Task: estimate the r2SCAN+D3(BJ) result for Sc2S3 [Fddd] (+2.4% biaxial strain in the (001) plane).
Answer: volume 21.7 Å³ per atom

Task: estimate the HSE06 result for In6WO12 [R-3] (+2.4% biaxial strain in the (10-10) plane).
Answer: volume 12.6 Å³ per atom
As measured, unstrained In6WO12 (R-3) has a volume of 12.19 Å³/atom (diffraction).

Q: What does MACE-MPA-0 (machine-learned potential) give for VTiS2 [P312, #149]?
A: The bulk modulus is 154 GPa.

Task: estimate the r2SCAN result for InSr [Pm-3m, #221].
Answer: density of states within about 0.2 eV of the Fermi level 0.537 states/eV per atom, mean Fermi velocity 8.238 10⁵ m/s, shear modulus (Hill average) 19.50 GPa, Young's modulus (Hill average) 48.21 GPa, energy relative to the R-3m structure -90.71 meV/atom and Poisson's ratio (Hill average) 0.236

Q: What does PET-MAD-S 1.6 (machine-learned potential) give for Al5LiIr6 [Cmmm, #65]?
A: The lowest optical phonon at the zone centre (negative if imaginary) is 103.4 cm⁻¹.

Q: What does Stillinger-Weber (force field) give for Hg6S3Se2Te [R3m, #160]?
A: The shear modulus (Hill average) is 19.00 GPa, the Young's modulus (Hill average) is 51.24 GPa, the elastic constant C11 is 81.00 GPa, the elastic constant C12 is 44.42 GPa, the elastic constant C13 is 41.62 GPa and the elastic constant C33 is 89.89 GPa.

Q: What does PET-MAD-S 1.6 (machine-learned potential) give for In4TeS3 [P2_1, #4]?
A: The shear modulus (Hill average) is 17.27 GPa, the Young's modulus (Hill average) is 42.51 GPa, the highest zone-centre vibration of the computed cell is 318.9 cm⁻¹, the energy relative to the Pm order is 0.332 meV/atom, the Poisson's ratio (Hill average) is 0.231 and the longitudinal speed of sound in a polycrystal is 3.072 km/s.

Task: estimate the LDA result for CaZrSe3 (calcium zirconium selenide) [Pnma, #62] (remark: doubtful: the gap is so narrow that the bands may be inverted).
Answer: electron effective mass 0.56 electron masses